First-principles data

Cd2 Hg1 Se1 Te2 [P3m1, #156] / PBEsol / computed highest occupied to lowest unoccupied eigenvalue gap 0.000 eV
strontium nitride fluoride (Sr2NF), (11-20) thin film, parent-cubic {110} orientation, with a thickness of about 8 Å / PBEsol / CBM depth below vacuum 1.84 eV
SiGe [I212121], Bi substituting for Si (site 2 of 2), 1 in 16 / PET-OMAD-S (machine-learned potential) / ΔE_sub 1.35 eV
aluminum monoxycarbide (Al2CO) [P-6m2, #187], (11-20) slab, d_slab = 5.2 Å / HSE06@PBE / computed minimum direct energy gap 3.376 eV
A15 Ti3Ir [Pm-3n], neutral Ir vacancy, 32-atom cell / r2SCAN / average outward breathing displacement of the defect's nearest neighbours 0.069 Å / max. displacement of host atoms 0.082 Å
Au3 Li2 Sn1(0 1 0) slab [C2/m, #12], d_slab = 4.2 Å / SevenNet-0 (machine-learned potential) / E_surf 0.51 J/m²
rock-salt PbTe [Fm-3m], (001) surface, 9.7 Å film / rev-vdW-DF2 / computed bandgap energy 0.74 eV; vs measured: bulk PbTe (Fm-3m): band gap 0.31 eV (direct)
Li2 Mn1 N2 [P-3m1, #164], point defect C_{N}, 6.25% C-doped / PBEsol / computed highest occupied to lowest unoccupied eigenvalue gap 0.028 eV
Mg1 Pb1 S1 Se1(11-20) slab [R3m, #160], d_slab = 8.1 Å / PBEsol / ionisation energy 5.15 eV
ordered Sn0.5Si0.2Ge0.3 [R3m, #160] / PBEsol / cell volume per atom 28.0 Å^3/atom
silicon dioxide (SiO2) [Pna2_1, #33] / Tersoff (force field) / cell volume per atom 15.8 Å^3/atom; vs measured: SiO2 (P3221): volume 12.55 Å³/atom (diffraction)
As1 O5 Sb1 [C2/c, #15] / SevenNet-l3i5 (machine-learned potential) / K0 75 GPa
Ge1 Sb7 Zr4 [Pm, #6], point defect Vac_{Sb}^{0} (site 7 of 7), 24-atom cell, μi = μi(pure element) / PBEsol / E_f 1.37 eV
N3 Nb1 Ta3 Zr2 [Cm, #8] / MACE-MPA-0 (machine-learned potential) / Hill shear modulus 89.31 GPa / polycrystalline Young's modulus (Hill) 237.7 GPa / max. Γ phonon freq. (computed cell) 527.2 cm^-1 / enthalpy of mixing ΔH_mix from the P31m end members TaNbN and TaZrN -9.817 meV per atom / ν (Hill average) 0.331 / polycrystalline longitudinal sound velocity 5.649 km/s
Fe2 Ni1 Pd1 [P4/mmm, #123], point defect Co_{Ni}, 25% Co-doped / PBEsol / average DOS within approximately ±0.4 eV of the Fermi level 0.841 states/eV per atom / spin polarization P close to the Fermi level -42.40 % / M_tot per cell 26.41 μ_B / largest local magnetic moment (spin contribution) 2.716 μ_B
Co1 Ni1 Si6 Ti1 [I4mm, #107] / PET-OMat-S (machine-learned potential) / elastic modulus C44 92.34 GPa / ν (Hill average) 0.284 / polycrystalline longitudinal sound velocity 7.313 km/s / transverse wave speed cT in a polycrystalline solid 4.019 km/s / θD^el 550.2 K